DFT results

At the HSE06@PBE level, RbAgAu<sub>6</sub>S<sub>4</sub> in Cm shows a calculated bandgap energy of 1.7 eV. According to DFT (PBE), Ba2ZrPbO6 in P4/mmm (-3% biaxial strain in the (001) plane) has a calculated bandgap energy of 0.3 eV. According to r2SCAN meta-GGA, WGeSi in Cm (uniaxial [001] strain of +1.6%) has a calculated bandgap energy of 0.0 eV. At the PW91 level, Ag<sub>5</sub>InSnSb in Pmm2 (under biaxial strain of -1.5% in the (001) plane) shows a calculated bandgap energy of 0.0 eV. According to DFT (PBE), fluorite-type NiSi<sub>2</sub> (at 16 GPa) has a calculated bandgap energy of 0.0 eV. According to LDA (VWN), Ca2Ta2O7 in Fd-3m has a calculated bandgap energy of 2.3 eV. According to HSE06@PBE, periclase (MgO) (under biaxial strain of -0.8% in the (001) plane) has a calculated bandgap energy of 6.3 eV. Experiment gives unstrained MgO (rocksalt, Fm-3m) a band gap of 7.5 eV (approximate value). At the HSE06@PBE level, WO<sub>3</sub> in P-42<sub>1</sub>m (+1.5% strain along [110], no Poisson relaxation) shows a calculated bandgap energy of 3.0 eV. In the lab, WO3 (P21/c) shows a band gap of 2.7 eV (n-type). At the PBE0@PBE level, GaAlSb2 in P3m1 (-0.75% uniaxial strain along [11-20]) shows a calculated bandgap energy of 1.6 eV. According to PBE0, wurtzite AlSb in P6<sub>3</sub>mc has a calculated bandgap energy of 2.2 eV. In experiments on AlSb (zincblende, F-43m), the band gap is 1.6 eV (0 K). According to r2SCAN meta-GGA, a sheet of HfZrSe4 (+0.8% biaxial strain in its plane) has a calculated bandgap energy of 0.8 eV. At the HSE06+D3(BJ) level, CdHgZn3Te5 in Cm (Cm order with 33% unlike pairs) shows a calculated bandgap energy of 1.5 eV. According to DFT-LDA, Sn<sub>3</sub>ZnO<sub>4</sub> in P-1 has a calculated bandgap energy of 0.8 eV. According to WC, PtPd<sub>2</sub> in I4/mmm (with the lattice vectors of PtNi<sub>2</sub>) has a calculated bandgap energy of 0.0 eV. According to revPBE, PtPdNi<sub>2</sub>Ge<sub>4</sub> in Pm (uniaxial [010] strain of -2.25%) has a calculated bandgap energy of 0.0 eV. At the mBJ level, Ca3WO6 in P21/c shows a calculated bandgap energy of 4.1 eV. In experiments on it, the band gap is 3.6 eV (powder, diffuse reflectance). According to DFT (PBEsol), GaNbCS in R3m has a calculated bandgap energy of 0.0 eV. According to DFT (PBEsol), HfP2S6 in Fdd2 (+1% biaxial strain in the (001) plane) has a calculated bandgap energy of 2.3 eV. At the PBE0 level, ordered In<sub>0.5</sub>Ga<sub>0.5</sub>N in P3m1 shows a calculated bandgap energy of 2.1 eV. Measurements on In0.5Ga0.5N (alloy, wurtzite, P63mc) find a band gap of 1.75 eV (film, 295 K, optical absorption). At the GW (G0W0 from PBEsol) level, 2H-CuGaO<sub>2</sub> shows a calculated bandgap energy of 2.1 eV. When CuGaO2 (delafossite) is measured, the optical gap is 3.6 eV (direct absorption edge). At the revPBE level, cubic ZrO2 in Fm-3m shows a calculated bandgap energy of 3.4 eV. Measurements on ZrO2 (Fm-3m) find a band gap of 5.8 eV (cubic fluorite, indirect). At the AM05 level, AlGa5P6 in Cm (+2% biaxial strain in the (100) plane, other dimensions held) shows a calculated bandgap energy of 1.3 eV. According to HSE06 hybrid DFT, HfTi<sub>2</sub>GeO<sub>8</sub> in Imm2 has a calculated bandgap energy of 3.1 eV. According to HSE06@PBE, K<sub>2</sub>SnGeCl<sub>6</sub> in Pm (under biaxial strain of +0.75% in the (100) plane) has a calculated bandgap energy of 3.8 eV.